Calculated properties

PBE+D3 gives ordered ZnSe$_{0.2}$Te$_{0.8}$ in #160 a hole conductivity effective mass (directional harmonic mean) of 0.198 m0.

r2SCAN+D3(BJ) predicts that BiSb$_3$SeTe$_5$ in #8 (-3% biaxial strain in the (001) plane) has an E$_{strain}$ of 15.21 meV atom⁻¹ and a mean in-plane stress σ$_∥$ (positive = tensile) of -2.591 GPa.

PET-OMAD-S (machine-learned potential) predicts that TaV$_4$Si$_3$ in #140 has a frequency of the lowest Γ-point optical mode (negative values denote imaginary frequencies) of 102.2 cm⁻¹.

GGA-PBE gives MgHg$_3$Ge$_2$Se$_8$ in #5 an electron effective mass m* of 0.09 m0.

DFT-LDA gives CaZn$_2$As$_2$ in #164 a formation enthalpy of -0.67 eV per atom.

GGA-PBE gives Rb$_2$PtS$_2$ in #71 (+3% biaxial strain in the (001) plane) a mean atomic volume of 28.5 A^3/atom. Measurements on unstrained Rb2PtS2 (Immm) find a volume of 26.33 Å³/atom (diffraction).

HSE06@PBE predicts that In$_2$AlSb$_3$ in #119 has a calculated energy band gap of 0.77 eV.

vdW-DF predicts that a two-dimensional crystal of Bi$_2$Se$_3$ has an IP of 6.19 eV.

GGA-PBEsol gives ordered WGe$_{0.5}$Si$_{1.5}$ in #65 (at 2.5 GPa) a mean atomic volume of 13.6 A^3/atom.

r2SCAN meta-GGA gives Ba$_4$V$_3$O$_{10}$ in #42 a magnetization M of 0.18 μB/atom.

r2SCAN meta-GGA predicts that wurtzite GaAs in #186 has an electron effective mass m* of 0.05 m0. In experiments on GaAs (F-43m), the electron mass is 0.067 m_e (bulk).

GGA-PBE predicts that ScHF in #216 has a C$_{44}$ of 30.18 GPa, a Poisson's ratio ν$_H$ in the Hill approximation of 0.348, a polycrystalline longitudinal sound velocity of 6.518 km/s, a v$_t$ (polycrystal) of 3.144 km/s and a Θ$_D$ (elastic) of 472.9 K.